PET-MAD-S 1.6 (machine-learned potential) gives orthorhombic tungsten titanium oxide WTiO4 [Cmmm] (ε_[001] = +1%, uniaxial) a strain-induced change in total energy of 0.982 meV per atom and a longitudinal stress in uniaxial tension (+) or compression (−) of 2.769 GPa.
r²SCAN predicts that monoclinic CuGaSSe [Cc] ((100)-plane biaxial strain: +1.2%) has a conduction-band effective mass of 0.10 m_e.
In experiments on Mg0.5Zn0.5O (alloy), the band gap is 4.5 eV (film, metastable solid solution). GW (G₀W₀@PBE) gives trigonal ordered Mg0.5Zn0.5O [P3m1] (under +4.5% shear between [1-100] and [11-20]) a theoretical band-gap energy of 3.32 eV.
SCAN predicts that LiVC2O6 [R32] has a magnetic moment per atom of 0.20 μB/atom.
GFN1-xTB (tight binding) gives cubic ordered Sn0.25Si0.75C [P-43m] (ε_[111] = -0.8%, uniaxial) a volume per atom of 11.6 Å³/atom.
GGA-PBE gives monoclinic Ni3Sn2Bi2 intermetallic [Cm] (ε_[100] = -1%, uniaxial) a lattice parameter a of 12.56 Å, a b-axis lattice constant of 4.160 Å, a c-axis length of 5.484 Å, a crystal density of 9.935 g cm⁻³, an avg. NN distance r_NN of 2.643 Å and a shortest Ni–neighbor distance in the first coordination shell of 2.550 Å.
LAK predicts that rhombohedral BaCdC2O6 [R-3m] has a volume per atom of 14.0 Å³/atom.
rev-vdW-DF2 gives tetragonal copper tin oxide CuSn3O4 [P4mm] ((100) plane strained biaxially by +4.5%, remaining dimensions unchanged) an avg. NN distance r_NN of 2.151 Å, a shortest Cu–neighbor distance in the first coordination shell of 1.953 Å and a maximum distance from Cu to its first-shell neighbors of 2.028 Å.
GGA-PBE predicts that a two-dimensional (2D) nanosheet of ordered W0.5Mo0.5VO5 (both in-plane lattice constants changed by -0.5%) has an avg. NN distance r_NN of 1.719 Å, an out-of-plane distance between the outermost atoms of 6.391 Å, a shortest W–neighbor distance in the first coordination shell of 1.783 Å and a maximum distance from W to its first-shell neighbors of 1.783 Å.
Measurements on Se (P21/c) find a volume of 30.28 Å³/atom (diffraction). LDA gives monoclinic Se [C2/m] a volume per atom of 21.3 Å³/atom.
GGA-PBEsol predicts that Ti4CN3 [C2/m] (+1.2% biaxial strain in the (001) plane) has a maximum distance from N to its first-shell neighbors of 2.153 Å and an out-of-plane strain normal to (001) of -0.610 %.
GGA-PBE predicts that monoclinic sodium silver chloride Na3Ag2Cl5 [C2/m] (ε_[001] = +1.5%, uniaxial) has a strain-induced change in total energy of 0.299 meV per atom and a longitudinal stress in uniaxial tension (+) or compression (−) of 0.421 GPa.
GGA-PBEsol gives rhombohedral ordered AlP0.25As0.75 [R3m] ((0001)-plane biaxial strain: -1.5%) a volume per atom of 21.8 Å³/atom.
GGA-PBEsol gives hexagonal barium tin sulfide BaSnS3 [P63/mmc] a minimum optical phonon frequency ω_min at the Γ point (imaginary modes negative) of -56.01 cm-1.
LAK predicts that trigonal ordered CdS0.25Se0.5Te0.25 [P3m1] has a theoretical band-gap energy of 0.52 eV.
GGA-PBE predicts that HgZnS2 [P3m1] (-1% uniaxial strain along [11-20]) has a strain-induced change in total energy of 0.479 meV per atom and a longitudinal stress in uniaxial tension (+) or compression (−) of -0.575 GPa.
LDA gives a two-dimensional (2D) nanosheet of GeSb2SeTe3 (uniaxial strain ε_xx = -1%, x ∥ shortest lattice vector) (remark: doubtful: the k-points may have missed a band edge, or a crossing of bands) an E_vac − E_VBM of 5.20 eV.
GGA-PBE predicts that CdSiN2 [P3m1] (at 3 GPa) has a lattice parameter a of 3.128 Å, a c-axis length of 5.774 Å, a crystal density of 5.719 g cm⁻³, an avg. NN distance r_NN of 1.837 Å and an average distance from the Cd site to its 4 nearest neighbors of 2.197 Å.
GFN1-xTB (tight binding) predicts that rhombohedral ordered In0.2Ga0.6Al0.2As [R3m] (remark: without LO-TO splitting) has a top zone-centre optical mode of 336 cm-1.
LDA (VWN) gives hexagonal CoNi4Pd5 intermetallic [P-6m2] a density of states within about 0.2 eV of the Fermi energy of 1.710 states/eV per atom, a spin polarisation in the vicinity of the Fermi level of -78.46 % and a highest spin magnetic moment among all atomic sites of 1.925 Bohr magnetons.
HSE03 predicts that MgBi2TiO6 [R3] has a theoretical E_g (direct) of 3.722 eV.
LDA gives CuPt-ordered Ga0.5Al0.5As (ε_[0001] = +1.5%, uniaxial) a conduction-band effective mass of 0.06 m_e.
GGA-PBE gives monoclinic Sn3N2P2 [Pm] a crystal density of 5.088 g cm⁻³, an avg. NN distance r_NN of 2.230 Å, a lattice parameter a of 7.906 Å, a b-axis lattice constant of 3.629 Å, a c-axis length of 10.49 Å and a lattice angle β of the conventional cell of 104.8 degrees.
LDA gives hexagonal ordered W0.5Mo0.5Se2 [P-6m2] an E_form of -0.67 eV/atom.
SevenNet-l3i5 (machine-learned potential) predicts that HfSiC2 [R3m] has a minimum optical phonon frequency ω_min at the Γ point (imaginary modes negative) of 141.0 cm-1.
MACE-MPA-0 (machine-learned potential) predicts that monoclinic cadmium manganese telluride CdMnTe2 [Cm] (ε = +3.6% along [010], all other strain components zero) has a strain-induced change in total energy of 8.637 meV per atom and a longitudinal stress in uniaxial tension (+) or compression (−) of 2.146 GPa.
As measured, unstrained FeCr2O4 (Fddd) has a band gap of 2.5 eV (single crystal, 10 K, optical conductivity onset from reflectivity). GGA-PBEsol predicts that spinel FeCr2O4 ((001)-plane biaxial strain: +1%) has a theoretical band-gap energy of 0.00 eV.
GGA-PBEsol gives rhombohedral silver tantalum phosphide AgTaP2 [R-3m] an E_form of -0.16 eV/atom.
LAK predicts that tetragonal barium lead zirconium oxide Ba2PbZr3O9 [P4/mmm] (under 5 GPa pressure) has a theoretical band-gap energy of 4.08 eV.
GGA-PBEsol predicts that trigonal NbSi7C8 [P3m1] ((0001)-plane biaxial strain: +3%) has a lattice parameter a of 3.196 Å, a c-axis length of 20.53 Å, a crystal density of 3.525 g cm⁻³, an avg. NN distance r_NN of 1.914 Å, a shortest Si–neighbor distance in the first coordination shell of 1.889 Å and a maximum distance from Si to its first-shell neighbors of 1.942 Å.
PET-MAD-S 1.6 (machine-learned potential) gives monoclinic Ga6AsSb5 [Cm] ((001)-plane biaxial strain: -1%) a volume per atom of 27.4 Å³/atom.
PBEsol+SOC gives trigonal tin silicide SnSi2 [P-3m1] a density of states within about 0.2 eV of the Fermi energy of 0.302 states/eV per atom.